{"compound": "VCo3Al2", "space_group": "P4/mmm, tetragonal", "method": "LDA", "computed band gap [eV]": 0.0}
{"compound": "InGaN2", "space_group": "R-3m, rhombohedral", "system": "+1.6% biaxial strain in the (10-10) plane", "method": "r²SCAN", "strain normal to the (10-10) plane [%]": -1.117}
{"compound": "TaFeCoSi", "space_group": "F-43m, cubic", "method": "rVV10", "magnetic moment [μB per atom]": 0.5}
{"compound": "CsLiPdF6", "space_group": "P312, trigonal", "method": "mBEEF", "volume [Å³ per atom]": 17}
{"compound": "ZnAlAsS", "space_group": "R3m, rhombohedral", "method": "MS-B86bl", "formation energy [eV per atom]": -0.6}
{"compound": "PtPdSi4", "space_group": "P4/mmm", "method": "r²SCAN", "formation energy [eV per atom]": -0.3}
{"compound": "Heusler NbCo2Al", "space_group": "Fm-3m, cubic", "method": "MACE-MPA-0 (machine-learned potential)", "lowest optical phonon at the zone centre (negative if imaginary) [cm⁻¹]": 159.1}
{"compound": "BN", "space_group": "F-43m", "system": "-1.5% uniaxial strain along [111]", "experiment": "unstrained BN (F-43m): volume 5.91 Å³/atom (diffraction)", "method": "PBEsol", "volume [Å³ per atom]": 6}